Simulation summary

Al5PSb4 (I-4), (100)-oriented surface, d_slab = 19.0 Å by LDA -> calculated E_gap 0.4 eV
V9Te7Se (P1) by HSE06 -> calculated E_gap 0.0 eV
ZrSiO4 (I41/amd) by DD-RSH-CAM -> calculated E_gap 8.1 eV [measured: band gap 6.5 eV (body-centred tetragonal, approximate experimental value)]
LiNbOsSn (F-43m), (110) surface, 8.9 Å film by r²SCAN -> calculated E_gap 0.0 eV
La2YAlO6 (P21/c) by HSE06 -> calculated E_gap 6.2 eV
B2 TiRu (Pm-3m) by HSE06 -> calculated E_gap 0.0 eV [measured: band gap 0 eV (B2, a metal, no gap)]
Cd4SnSe5 (I4/mmm), (100) surface, 8.1 Å film by HISS -> calculated E_gap 1.9 eV
AlB2 (P6/mmm), (11-20)-oriented surface, d_slab = 4.5 Å by WC -> calculated E_gap 0.0 eV
KRuO3 (R-3m), (10-11)-oriented surface, d_slab = 8.9 Å by PBEsol+DMFT -> calculated E_gap 0.0 eV
TaMo2S3Se3 (Cm), two-dimensional crystal, 2 ML by HISS -> calculated E_gap 0.0 eV
AuSnSb (R3) by vdW-DF2 -> calculated E_gap 0.0 eV
SrMg4 (I4/m), (110)-oriented surface, d_slab = 10.2 Å by HSE06 -> calculated E_gap 0.0 eV
LaAgPb (P63mc), (11-20) surface, 4.9 Å film by HSE06 -> calculated E_gap 0.4 eV
InCrO3 (R-3), (10-11)-oriented surface, d_slab = 8.6 Å by HSE06 -> calculated E_gap 1.6 eV
ZrAlNb2C3 (Cm) by GGA-PBEsol -> calculated E_gap 0.0 eV
NiCu5Al4 (Cm) by r²SCAN -> calculated E_gap 0.0 eV
BaCaAsF, slab model of the (101) surface, ca. 8 Å thick, in the ordered crystal's own setting, outermost Ca sites occupied by Cd by sX-LDA -> calculated E_gap 1.4 eV
AlAsO4 (P21), (100)-oriented surface, d_slab = 8.9 Å by HSE06 (remark: doubtful: a missing or small moment may come from starting with too little spin, or none) -> calculated E_gap 0.2 eV
ReO3 (P6/mmm) by HSE06 -> calculated E_gap 0.0 eV [measured: ReO3 (phase not stated): band gap 0 eV (metallic, no gap)]
Li3LaAs2, slab model of the (10-10) surface, approx. thickness 11 Å, Cu instead of the outermost Li by MS-PBEl -> calculated E_gap 0.4 eV
Pd8Ag (I4/mmm) by r²SCAN -> calculated E_gap 0.0 eV
Ti3Cu3S8 (R-3m) by HISS+SOC -> calculated E_gap 0.0 eV
Sr3AlO (Pm-3m) by HSE06 -> calculated E_gap 0.0 eV
Ti2Co, slab model of the (001) surface, roughly 10 Å in thickness, corresponding to a {100} face of the cubic parent by PBEsol+SOC -> calculated E_gap 0.0 eV
Ta2Ru (P4/mmm), (110) surface, 9.0 Å film by LDA -> calculated E_gap 0.0 eV
FePt3Ga (C2/c), (001) surface, 6.6 Å film by HSE06 -> calculated E_gap 0.0 eV
Al2O3 (P21/c), (001)-oriented surface, d_slab = 10.1 Å by BLYP -> calculated E_gap 2.7 eV [measured: bulk Al2O3 (R-3c): band gap 8.8 eV]
HgPbTe2 (P4/mmm) by LDA -> calculated E_gap 0.0 eV
YAg8 (I4/mmm), (101)-oriented surface, d_slab = 7.6 Å by LDA -> calculated E_gap 0.0 eV
KHBr2 (P63/mmc), (11-20)-oriented surface, d_slab = 12.8 Å by r²SCAN -> calculated E_gap 5.2 eV
MnFe2PdNi2 (P4mm), (110)-oriented surface, d_slab = 5.5 Å by HSE06 -> calculated E_gap 0.0 eV
ReB2-type RuB2 by HSE06 -> calculated E_gap 0.0 eV [measured: RuB2 (orthorhombic layered, puckered boron honeycomb, Pmmn): band gap 0 eV (metallic, no gap)]